First-principles data

DD-r2SCANH run on InGa₂Al₃As₆ in P3m1, +4.5% biaxial strain in the (0001) plane, other dimensions held finished: theoretical electronic band gap = 1.01 eV
hybrid DFT (HSE06) run on MgCd3SeTe3 in P3m1, +1.5% uniaxial strain along [11-20] finished: theoretical electronic band gap = 1.37 eV
hybrid DFT (HSE06) run on cubic Mg₂Ge finished: theoretical electronic band gap = 0.52 eV [expt.: band gap 0.57 eV (0 K, indirect)]
rev-vdW-DF2 run on HgAs2 in Fmmm finished: theoretical electronic band gap = 0.00 eV
hybrid DFT (HSE06) run on LaAgMgAl4 in P4/mmm finished: theoretical electronic band gap = 0.00 eV
r2SCAN+D4 run on LiHS in Ama2, on the lattice of LiHSe finished: theoretical electronic band gap = 3.95 eV
optB86b-vdW run on ZrAlB₄ in Pmmm, 1 + 1 superlattice finished: theoretical electronic band gap = 0.00 eV
hybrid DFT (HSE06) run on KMgZnBO₃Cl₂ in R3 finished: theoretical electronic band gap = 5.96 eV
M05-2X run on Cd₂YPO₆ in R3̄ finished: theoretical electronic band gap = 7.15 eV
DFT (r2SCAN) run on RbAgH₂Br₄ in I222 finished: theoretical electronic band gap = 3.47 eV
DFT (PBEsol) run on Cu₂Ga₂STe₃ in C2, +1% biaxial strain in the (001) plane finished: theoretical electronic band gap = 0.33 eV
HSE12 run on Ti₄GaSiN₂ in P6̄m2 finished: theoretical electronic band gap = 0.00 eV
hybrid DFT (HSE06) run on MgSc2SnO6 in R3, at 4 GPa finished: theoretical electronic band gap = 5.75 eV
DFT (r2SCAN) run on HfCu₂ in P6/mmm, +2.25% biaxial strain in the (0001) plane, other dimensions held finished: theoretical electronic band gap = 0.00 eV
rev-vdW-DF2 run on InGa4P5 in R3m finished: theoretical electronic band gap = 1.03 eV
hybrid DFT (HSE06) run on TaRhNiAu in I4̄m2 finished: theoretical electronic band gap = 0.00 eV
r2SCAN+rVV10 run on LiAgAt2 in P3m1 finished: theoretical electronic band gap = 1.69 eV
WC run on ZrTiV₂N₂ in Pm finished: theoretical electronic band gap = 0.00 eV
DFT (PBEsol) run on Sr₃BPO₃ in P6₃/mmc finished: theoretical electronic band gap = 2.03 eV
vdW-DF-cx run on PdCuZn₄ in C2/m finished: theoretical electronic band gap = 0.00 eV
DFT-LDA run on CuAgZnSiSTe₃ in P1, -0.8% biaxial strain in the (001) plane finished: theoretical electronic band gap = 0.15 eV
GW (G0W0 from r2SCAN) run on InAl₅N₄As₂ in R3, +0.8% biaxial strain in the (0001) plane finished: theoretical electronic band gap = 1.93 eV
DSH run on Na₂Al₂SSe₃ in C2 finished: theoretical electronic band gap = 4.79 eV
hybrid DFT (HSE06) run on TaIrPtNi in I4̄m2 finished: theoretical electronic band gap = 0.00 eV
hybrid DFT (HSE06) run on Zn₃CdSn₈ in Pm3̄m finished: theoretical electronic band gap = 0.00 eV
hybrid DFT (HSE06) run on NiCuSb₂ in P3̄m1, +1% biaxial strain in the (11-20) plane finished: theoretical electronic band gap = 0.00 eV
HSE12s run on Hf₂O in P3̄m1 finished: theoretical electronic band gap = 0.00 eV
mBEEF run on TiNbVW in F4̄3m finished: theoretical electronic band gap = 0.00 eV
DD-r2SCANH run on Ca₄AsTe₂Cl in I4/mmm finished: theoretical electronic band gap = 2.73 eV
PBEsol0 run on CsAgCl₂ in P4/nmm finished: theoretical electronic band gap = 4.19 eV [expt.: CsAgCl2 (Cmcm): band gap 4.17 eV (powder, UV-vis absorption)]
r2SCAN+D3(BJ) run on wolframite-type ScTaO₄ in P2/c, -1% uniaxial strain along [100] finished: theoretical electronic band gap = 4.69 eV
hybrid DFT (HSE06) run on MgZn2O3 in P3m1, +3% biaxial strain in the (0001) plane, other dimensions held finished: theoretical electronic band gap = 2.68 eV [expt.: MgZn2O3 (alloy, P63mc): band gap 3.99 eV (film, optical transmission)]